First-principles data

compound & space group & method & Mn²⁺ photoluminescence (PL) energy [eV] \\
\hline
Ca4NF5 & Immm & a hybrid's calculation of manganese's light (HSE06 ΔSCF on r²SCAN+U's structure, scaled to measurement) & 1.793 \\